DFT results

Task: estimate the rev-vdW-DF2 result for a freestanding sheet of GeS in No. 160 (1 layer) (remark: doubtful).
Answer: valence band maximum below the vacuum level 6.73 eV
Experimentally, GeS (orthorhombic layered, Pnma) has an ionisation energy of 5.74 eV (XPS).

Q: What does PBE give for face-centered cubic Pt?
A: The V/N is 15.6 Å3/atom.
Experiment gives Pt (Fm-3m) a volume of 15.09 Å³/atom (diffraction).

Task: estimate the PBEsol result for the (10-10) surface of wurtzite CdSe in P63mc (11.2 Å film).
Answer: avg. NN distance rNN 2.582 Å, film thickness (nucleus to nucleus) 9.194 Å and minimum interatomic distance 2.517 Å

Task: estimate the rSCAN result for Mg3As2 in Pn-3m.
Answer: V/N 23.4 Å3/atom
Measurements on it find a volume of 22.70 Å³/atom (diffraction).

Q: What does LDA give for a freestanding sheet of NiCoBr₄ in No. 12 (2 layers)?
A: The E_vac − EF is 5.51 eV.

Q: What does PBEsol give for AgCu₃Br₄ in No. 215?
A: The longitudinal acoustic velocity (polycrystalline average) is 3.331 km s⁻¹.

Task: estimate the PBE result for Ni₂SrGe₂ in No. 139 (remark: doubtful: it includes the strain energy of another functional's geometry).
Answer: ΔEf -0.44 eV/atom

Task: estimate the MACE-MPA-0 (machine-learned potential) result for AlPO4 in P21.
Answer: ΔEf -2.84 eV/atom
Measurements on AlPO4 (phase not stated) find a formation enthalpy of -1733.8 kJ/mol (single crystal, 298 K).

Task: estimate the HSE06@PBE result for a (101̄0) slab of ZnMg₂O₃ in No. 164 (5.2 Å film).
Answer: electron affinity (EA) 4.04 eV

Q: What does PBEsol give for a neutral vacancy on the Ti sublattice (V_Ti) in TiZrHfN₃ in No. 156 (24-atom cell, from the pure elements)?
A: The formation enthalpy is 3.59 eV.

Task: estimate the SevenNet-l3i5 (machine-learned potential) result for C on the Si site (C_Si) (site 1 of 2) in ordered Ge₀.₇₅Si₀.₂₅ in No. 156 (1 in 8).
Answer: substitutional energy 2.53 eV

Task: estimate the PBEsol result for a (010) film of NiTi (about 10 Å thick, with Co for the outermost Ni).
Answer: calculated electronic band gap 0.00 eV

Task: estimate the PBE+D3(BJ) result for a (100) slab of GaIn₂P₃ in No. 119 (6.1 Å film) (remark: doubtful: it includes the strain energy of another functional's geometry).
Answer: surface energy per unit area 0.89 J/m^2

Task: estimate the LAK result for a neutral O vacancy in Sc2O2S in P63/mmc (30-atom cell, from the pure elements) (remark: doubtful: it includes the strain energy of another functional's geometry).
Answer: formation enthalpy 6.37 eV

Task: estimate the PBEsol result for the (010) surface of ZrTiC2 in Pmmn (9.6 Å film).
Answer: avg. NN distance rNN 2.002 Å, film thickness (nucleus to nucleus) 8.555 Å and minimum interatomic distance 1.591 Å

Task: estimate the PBE result for a (110) slab of AlCo₂Ta in No. 123 (3.9 Å film).
Answer: density of states within about 0.2 eV of the Fermi energy 0.997 states/eV per atom

Q: What does r2SCAN give for a (100) slab of Cu₂BaPAs in No. 107 (8.2 Å film) (remark: doubtful)?
A: The density of states within about 0.2 eV of the Fermi energy is 0.434 states/eV per atom.

Task: estimate the AM05 result for bct In.
Answer: calculated electronic band gap 0.00 eV
When it is measured, the band gap is 0 eV (a metal, no gap).

Task: estimate the PBE result for orthorhombic MgSiN₂.
Answer: unit-cell parameter a 5.313 Å, unit cell dimension b 6.501 Å, c 5.031 Å, ρ 3.073 g/cc, avg. NN distance rNN 1.837 Å and minimum interatomic distance 1.746 Å
Experiment gives it a = 5.282, b = 6.459, c = 4.986 Å (293 K, powder XRD, on the paper's own axes) and a density of 3140 kg/m³ (ceramic, 300 K).

Q: What does PBEsol give for Au on the Cd site (Au_Cd) in wurtzite CdS in No. 186 (1 in 18)?
A: The substitutional energy is 2.40 eV.

Task: estimate the PBE+D3 result for ordered MgS₀.₇₅Te₀.₂₅ in No. 6.
Answer: electron effective mass m* 0.23 m0

Q: What does LDA give for S in No. 152?
A: The calculated electronic band gap is 1.68 eV.
In experiments on S (orthorhombic, Fddd), the band gap is 2.6 eV.

Q: What does PBEsol give for a (110) slab of WVTaSi₆ in No. 107 (6.8 Å film)?
A: The E_vac − EF is 4.28 eV.

Q: What does PBE give for a neutral Ge-on-Si antisite (Ge_Si) in WGeSi in No. 107 (27-atom cell)?
A: The density of states within about 0.4 eV of the Fermi energy is 0.203 states/eV per atom.